DFT results

At the B3LYP level, Be4Si3CN8 (space group C2, No. 5) (uniaxially strained by -2.4% along [001]) shows a calculated band gap of 5.54 eV.
According to PET-OMat-S (machine-learned potential), Ga2Zn2YSr (space group P-3m1, No. 164) has a shear modulus (Hill average) of 32.79 GPa, a Young's modulus (Hill average) of 79.11 GPa, an elastic constant C11 of 114.3 GPa, an elastic constant C12 of 13.36 GPa, an elastic constant C13 of 23.23 GPa and an elastic constant C33 of 65.15 GPa.
According to DFT (PBEsol), InAl4BP6 (space group P3m1) (remark: without LO-TO splitting) has a top optical phonon of 720 cm⁻¹.
At the PET-OMat-S (machine-learned potential) level, VYB4 (space group P6/mmm, No. 191) shows a volume of 9.7 Å³ per atom.
According to DFT (r2SCAN), AlLiIrZr (space group F-43m, No. 216) has an elastic constant C44 of 80.66 GPa, a Poisson's ratio (Hill average) of 0.302, a longitudinal speed of sound in a polycrystal of 5.268 km/s, a transverse speed of sound in a polycrystal of 2.807 km/s and an elastic Debye temperature of 373.6 K.
At the mBEEF level, TaNb2P3 (space group I41md) shows an energy of formation of -0.95 eV per atom.
According to DFT (PBEsol), ordered Mg0.5Zn0.5Se (space group P-4m2, No. 115) has a volume of 24.2 Å³ per atom.
Measurements on TiN (Fm-3m) find a volume of 9.51 Å³/atom (diffraction). According to DFT-LDA, rock salt TiN (space group Fm-3m, No. 225) has a volume of 9.1 Å³ per atom.
At the PET-OMat-S (machine-learned potential) level, ordered Ga0.75Al0.25N (space group Amm2, No. 38) (+3% [001] uniaxial strain, lateral dimensions fixed) shows an energy relative to the unstrained cell of 8.325 meV/atom and a uniaxial stress, positive in tension of 7.676 GPa.
According to SevenNet-l3i5 (machine-learned potential), RuSc2PbO6 (space group R3, No. 146) ((0001)-plane biaxial strain: +1%) (remark: without LO-TO splitting) has a top optical phonon of 570 cm⁻¹.
At the HSE06+D3(BJ) level, VSn3S7Te (space group P3m1, No. 156) (same cell size and shape as Sn3ZrS7Te) shows a density of states within about 0.4 eV of the Fermi level of 0.086 states/eV per atom, a spin polarisation near the Fermi level of 53.42 % and a largest spin moment on one atom of 1.820 μB.
According to PET-OMat-S (machine-learned potential), AgNiIn3 (space group P3m1) (remark: without LO-TO splitting) has a top optical phonon of 189 cm⁻¹.
According to HSEsol, WPtS2Se2 (space group C2/m) has a calculated band gap of 0.00 eV.
At the DFT (PBEsol) level, NiRh3 (space group P-6m2, No. 187) (remark: not the ground state; doubtful) shows a resistivity times mean free path, ρλ (mean over directions) of 4.650 10⁻¹⁶ Ω m², a resistivity times mean free path, ρλ (in the basal plane) of 4.874 10⁻¹⁶ Ω m², a resistivity times mean free path, ρλ (along c) of 4.258 10⁻¹⁶ Ω m², a Poisson's ratio (Hill average) of 0.330, a longitudinal speed of sound in a polycrystal of 5.930 km/s and a transverse speed of sound in a polycrystal of 2.988 km/s.
Measurements on TiMgO3 (R-3) find a formation enthalpy of -1570 kJ/mol (298 K, Kubaschewski's thermochemical tables). At the DFT (r2SCAN) level, TiMgO3 (space group C2/m, No. 12) shows an energy of formation of -3.17 eV per atom.
According to DFT (PBEsol), Ga2C (space group P63/mmc, No. 194) has a volume of 13.6 Å³ per atom.
At the DFT (PBEsol) level, Ag2NaTlSe2 (space group P-3m1, No. 164) shows an energy of formation of -0.38 eV per atom.
At the DFT (PBEsol) level, Zn2ScY (space group P4/mmm, No. 123) shows an elastic constant C13 of 57.54 GPa, an elastic constant C33 of 113.9 GPa, an elastic constant C44 of 53.34 GPa, a Drude plasma energy (mean over directions) of 3.546 eV, a Drude plasma energy (in the basal plane) of 3.959 eV and a Drude plasma energy (along c) of 2.524 eV.
According to HSE06+D3(BJ), BiAsSe (space group C2/m) (at 2 GPa) has a calculated band gap of 0.00 eV.
At the DFT (PBEsol) level, AlSc2N3 (space group Immm, No. 71) (uniaxially strained by -1% along [001]) shows a volume of 10.3 Å³ per atom.
According to DFT (PBEsol), ZrTiPb2O6 (space group P4mm, No. 99) has an energy of formation of -2.44 eV per atom.
At the DFT (PBEsol) level, Al3AgZr2 (space group R-3m, No. 166) shows a bulk modulus of 124 GPa.
At the MS-PBEl level, RhB (space group P63/mmc, No. 194) shows a calculated band gap of 0.00 eV.
According to DFT (r2SCAN), BiCdSrK2Sb (space group I212121, No. 24) (remark: without LO-TO splitting) has a top optical phonon of 160 cm⁻¹.